Formula & Space group & System & Functional & Result & expt. \\
\hline
TiSn$_2$S$_5$Se & #156 & - & HSE06+D3(BJ) & computed minimum direct band gap 0.994 eV; hole effective mass (harmonic mean over directions) 0.224 m₀ & - \\
MgZn$_2$S$_3$ & #186 & - & PBEsol & computed minimum direct band gap 2.319 eV & - \\
SrCaO2 & P4/mmm & at 2 GPa & DSH & computed minimum direct band gap 6.474 eV & - \\
CaMg$_2$As$_2$ & #164 & on the lattice of CaMg2P2 & HSE06 & computed minimum direct band gap 2.891 eV & - \\
GaBAs2 & R3m & - & mBEEF & computed minimum direct band gap 0.823 eV & - \\
indium monophosphide (InP) & - & +1.2% shear strain between [110] and [001] & WC & computed minimum direct band gap 0.505 eV & unstrained InP (zincblende, F-43m): band gap 1.42 eV (0 K) \\
Ga$_3$Al$_2$AsSb$_4$ & #44 & - & HSE06 & computed minimum direct band gap 0.997 eV & - \\
Cd$_5$S$_4$Te & #119 & - & DSH & computed minimum direct band gap 1.744 eV & CdS0.8Te0.2 (alloy, wurtzite, P63mc): optical gap 2.0 eV (film, direct allowed transition, optical transmission) \\
RbBa2TaO5 & Immm & - & r2SCANh & computed minimum direct band gap 4.597 eV & - \\
SiGe5 & P-4m2 & - & HISS & computed minimum direct band gap 1.141 eV & - \\
rock-salt strontium monoselenide & #225 & -3.6% biaxial strain in the (001) plane, other dimensions held & DSH & computed minimum direct band gap 4.111 eV & unstrained SrSe (NaCl structure, Fm-3m): smallest direct gap 4.47 eV (2 K, at X) \\
Li2LaAlO4 & I-42m & - & GW (G0W0 from PBEsol) & computed minimum direct band gap 7.058 eV & - \\
Mg₃AsBr₃ & #6 & - & DD-RSH-CAM & computed minimum direct band gap 3.467 eV & - \\
AlBAs$_2$ & #115 & +0.5% biaxial strain in the (001) plane & RS-DDH & computed minimum direct band gap 1.267 eV & - \\
rock-salt aluminium nitride & - & -1.6% uniaxial strain along [111] & PBEsol & computed minimum direct band gap 5.605 eV & AlN (F-43m): smallest direct gap 5.93 eV (film, spectroscopic ellipsometry) \\
CaZn$_7$O$_8$ & #156 & +2.25% biaxial strain in the (10-10) plane, other dimensions held & HSE06 & computed minimum direct band gap 2.669 eV & - \\